Comparing methods with experiment: lattice constant a

Li6VCl8 (Fm-3m)
- calculated, r²SCAN: 10.21 Å
- expt.: 10.294 Å (powder, X-ray diffraction)

Nb5Se4 (I4/m)
- calculated, PBEsol: 9.857 Å
- calculated, r²SCAN: 9.94 Å
- expt.: 9.871 Å (Ti5Te4 type)

MnNi3 (Pm-3m)
- calculated, LDA: 3.456 Å
- expt.: 3.59 Å (295 K)

Ba2CuGe2O7 (P-421m)
- calculated, r²SCAN: 8.521 Å
- calculated, HSE06: 8.499 Å
- expt.: 8.466 Å (tetragonal, non-centrosymmetric, X-ray diffraction)

Nb2CP MAX phase
- calculated, PBEsol: 3.266 Å
- calculated, r²SCAN: 3.305 Å
- expt.: 3.28 Å (powder)
- expt.: 3.287 Å (293 K, powder XRD)

half-Heusler ErPdSb
- calculated, PBE: 6.562 Å
- calculated, PBE0: 6.512 Å
- calculated, HSE06: 6.512 Å
- expt.: 6.472 Å (single crystal, single-crystal X-ray diffraction)

LaO (Fm-3m)
- calculated, PBEsol: 5.092 Å
- expt.: 5.144 Å (powder)
- expt.: 5.145 Å (polycrystal, 295 K, synchrotron powder XRD)

FeSi-type CoSi
- calculated, PBEsol: 4.386 Å
- calculated, LDA: 4.35 Å
- calculated, HSE06: 4.444 Å
- expt.: 4.44 Å (FeSi type (B20))

Cs2Cu2TiSe4 (P42/mcm)
- calculated, PBEsol: 5.781 Å
- expt.: 5.852 Å (153 K, X-ray diffraction)

NaMo3Se3 (P63/m)
- calculated, PBEsol: 8.598 Å
- calculated, PBE: 8.83 Å
- calculated, r²SCAN: 8.779 Å
- expt.: 8.655 Å (Tl2Mo6Se6 type, single crystal, X-ray diffraction)
- expt.: 8.629 Å
- expt.: 8.65 Å

SrSnF4 (P4/nmm)
- calculated, rev-vdW-DF2: 4.314 Å
- expt.: 4.175 Å (tetragonal)

Cs2NaErCl6 (Fm-3m)
- calculated, PBEsol: 10.62 Å
- expt.: 10.704 Å (X-ray powder diffraction)